compound  symmetry  system  method  result  observed
BaCuSb  Cmcm  -  r²SCAN  lattice constant a 4.596 Å; lattice constant b 7.958 Å; lattice constant c 9.590 Å; density 6.110 g/cm³; mean distance to the nearest neighbour 2.960 Å; mean distance from Ba to its 12 nearest neighbours 3.576 Å  -
anti-ThCr2Si2-type Er2BiO2  I4/mmm  -  GGA-PBEsol  lattice constant a 3.788 Å; lattice constant c 13.89 Å; density 9.591 g/cm³; mean distance to the nearest neighbour 2.470 Å  a = 3.846, c = 13.159 Å (295 K, powder X-ray diffraction)
Sr5AsP7  Cm  -  r²SCAN  lattice constant a 7.291 Å; lattice constant b 12.49 Å; lattice constant c 7.883 Å; density 3.550 g/cm³; mean distance to the nearest neighbour 2.528 Å; β of the conventional cell 108.1 °  -
Sr2H3Br  P-3m1  -  r²SCAN  lattice constant a 4.164 Å; lattice constant c 7.223 Å; density 3.953 g/cm³; mean distance to the nearest neighbour 2.601 Å; mean distance from Sr to its 7 nearest neighbours 2.580 Å  -
9R-BaRuO3  R-3m  +0.8% uniaxial strain along [0001]  r²SCAN  lattice constant a 5.739 Å; lattice constant c 21.73 Å; density 6.906 g/cm³; mean distance to the nearest neighbour 2.167 Å; shortest distance from Ru to its first shell of neighbours 1.981 Å; longest distance from Ru to its first shell of neighbours 2.004 Å  unstrained BaRuO3 (9R, R-3m): a = 5.747, c = 21.602 Å
RbTlPdF3Br  Pm  +1% biaxial strain in the (001) plane  r²SCAN  lattice constant a 6.465 Å; lattice constant b 3.892 Å; lattice constant c 6.483 Å; density 5.585 g/cm³; mean distance to the nearest neighbour 2.286 Å; shortest distance from Rb to its first shell of neighbours 2.815 Å  -
Rb2KTlI4  P2/m  +2.4% uniaxial strain along [100]  r²SCAN  lattice constant a 9.075 Å; lattice constant b 5.087 Å; lattice constant c 8.762 Å; density 4.013 g/cm³; mean distance to the nearest neighbour 3.594 Å; shortest distance from Tl to its first shell of neighbours 3.565 Å  -
Ca2PtNi3  R-3m  -  r²SCAN  lattice constant a 5.073 Å; lattice constant c 12.85 Å; density 7.851 g/cm³; mean distance to the nearest neighbour 2.695 Å  -